EAM (force field) gives TiAl$_4$ [#12] a mean atomic volume of 17.0 Å^3/atom.

PBEsol gives K$_2$Na$_3$CuSb$_2$ [#160] a mean atomic volume of 29.2 Å^3/atom.

PBEsol gives Hf$_5$ZrN$_8$ [#166] a mean atomic volume of 13.0 Å^3/atom.

PET-OMat-S (machine-learned potential) predicts that FeCo$_2$ [#164] has a mean atomic volume of 11.2 Å^3/atom.

PET-MAD-S 1.6+D3(BJ) (machine-learned potential) gives α-Ga2O3 [R-3c] a mean atomic volume of 9.6 Å^3/atom. Measurements on Ga2O3 (C2/m) find a volume of 10.44 Å³/atom (273 K, diffraction).

PBE predicts that Hf3ZrAl12 [Amm2] has a mean atomic volume of 17.3 Å^3/atom.

PBEsol gives Th$_8$CdCu$_3$ [#89] a mean atomic volume of 25.3 Å^3/atom.

MACE-MPA-0 (machine-learned potential) gives InGa3O6 [R3] a mean atomic volume of 10.7 Å^3/atom.

EAM (force field) gives TiCuAl$_3$ [#156] a mean atomic volume of 17.6 Å^3/atom.

PBEsol gives Cd5STe4 [R3m] a mean atomic volume of 32.3 Å^3/atom.

rev-vdW-DF2 predicts that orthorhombic GeS [Pnma] has a mean atomic volume of 20.8 Å^3/atom. As measured, GeS (Pnma) has a volume of 20.48 Å³/atom (diffraction).

PBE gives SiSeS [#24] a mean atomic volume of 25.3 Å^3/atom.

LDA gives matlockite-type calcium hydride bromide a mean atomic volume of 17.6 Å^3/atom. Measurements on CaHBr (P4/nmm) find a volume of 19.62 Å³/atom (diffraction).

MACE-MPA-0 (machine-learned potential) predicts that TiCu [#187] has a mean atomic volume of 14.5 Å^3/atom. In experiments on TiCu (P4/mmm), the volume is 14.08 Å³/atom (diffraction).

PBE predicts that Y$_2$TiNiO$_6$ [#14] has a mean atomic volume of 11.4 Å^3/atom.

PET-OMat-S (machine-learned potential) gives FeSnAs [Pmn21] a mean atomic volume of 18.4 Å^3/atom.

PBE gives Ga2PBi [R3m] a mean atomic volume of 26.8 Å^3/atom.

PBEsol predicts that Al$_4$PSb$_3$ [#38] (remark: doubtful) has a mean atomic volume of 26.9 Å^3/atom.

PBEsol predicts that FeCoB [#46] has a mean atomic volume of 8.5 Å^3/atom.

LDA predicts that chalcopyrite copper indium selenide has a mean atomic volume of 23.6 Å^3/atom. When CuInSe2 (I-42d) is measured, the volume is 24.26 Å³/atom (diffraction).

LDA gives Rb$_4$B$_4$Se$_5$S$_7$ [#1] a mean atomic volume of 22.9 Å^3/atom.

PBE predicts that WMoAl6 [P-1] has a mean atomic volume of 15.3 Å^3/atom.

PBEsol predicts that Ni$_3$Sn$_2$Sb$_2$ [#12] has a mean atomic volume of 17.8 Å^3/atom.

PBE gives AlB2-type yttrium diboride a mean atomic volume of 12.1 Å^3/atom. When YB2 (P6/mmm) is measured, the volume is 11.98 Å³/atom (diffraction).

MACE-MPA-0 (machine-learned potential) predicts that hafnium titanate [#4] has a mean atomic volume of 10.8 Å^3/atom.

PET-OMAD-S (machine-learned potential) gives MgCdZnS$_3$ [#20] a mean atomic volume of 22.0 Å^3/atom.

PBE gives InGaP$_2$ [#166] a mean atomic volume of 19.2 Å^3/atom.

SevenNet-0+D3(BJ) (machine-learned potential) gives zirconium nitride fluoride [#216] a mean atomic volume of 11.7 Å^3/atom.

PBEsol gives aluminium niobate [#60] a mean atomic volume of 10.0 Å^3/atom.

PBE predicts that HfZr2MoC4 [Cm] has a mean atomic volume of 12.1 Å^3/atom.

vdW-DF2 predicts that Ba2TiSnO6 [Fm-3m] has a mean atomic volume of 14.8 Å^3/atom.

PBEsol gives Sr$_2$AuC [#63] a mean atomic volume of 24.3 Å^3/atom.